Within PBEsol, Al3 As5 In2 (space group C2) is found to have a calculated energy band gap of 0.95 eV.
A two-dimensional structure of alpha-SnO (layer count 2) was studied in LDA, where its calculated energy band gap equals 1.07 eV. Experimentally, SnO (P4/nmm) has an optical gap of 4.2 eV (nanostructure, 1 layer, electron energy-loss onset).
Si3GeN4O2 (space group P1) was studied in PBE0@PBE, where its calculated energy band gap equals 6.38 eV.
Within r2SCAN, a (1 1 0) slab of Li2 Pt1 Sb1 (space group F4̄3m) (18.0 Å slab) is found to have a calculated energy band gap of 0.00 eV.
Within PBE, a (112̄0) slab of Ag1 Al1 Te2 (space group P3m1) (8.8 Å slab) is found to have a calculated energy band gap of 1.20 eV. When bulk Ag1 Al1 Te2 (I-42d) is measured, the band gap is 2.35 eV.
Within PBE+D3(BJ), a two-dimensional structure of In2 S1 Se1 (space group P3̄m1) (layer count 2) is found to have a calculated energy band gap of 1.17 eV.
Zn5S3SeTe (space group Imm2) was studied in PBEsol+D3(BJ), where its calculated energy band gap equals 1.03 eV.
A (001) film of AuSn4 (about 10 Å thick, with Bi for the outermost Sn) was studied in rev-vdW-DF2, where its calculated energy band gap equals 0.00 eV.
Within PBE, a (1 1 0) slab of S2 Sn1 (space group I4̄2d) (6.5 Å slab) is found to have a calculated energy band gap of 1.60 eV. As measured, S2 Sn1 (P-3m1) has a band gap of 2.22 eV (single crystal, n-type, grown by chlorine vapor transport).
Within rev-vdW-DF2, In1 Li2 Lu1 (space group Fm3̄m) is found to have a calculated energy band gap of 0.00 eV.
Within r²SCAN+D3(BJ)-ATM, a sheet of Zr2S2SeTe (space group Pm) (1 layer) is found to have a calculated energy band gap of 0.31 eV.
A (0 0 1) slab of Hf1 O4 Sn1 (space group P2₁/m) (13.6 Å slab) was studied in HSE06@PBE, where its calculated energy band gap equals 3.85 eV.
Within LDA, C2 Ge3 Si3 Sn2 (space group Cm) is found to have a calculated energy band gap of 0.00 eV.
Within HSE06@PBE, CdInAlO4 (space group Imma) is found to have a calculated energy band gap of 2.83 eV.
Within PBEsol, Nb1 O10 Ta3 (space group Pm) is found to have a calculated energy band gap of 2.07 eV.
Within HSE03, Hf1 O4 Zr1 (space group Pmmn) is found to have a calculated energy band gap of 5.58 eV.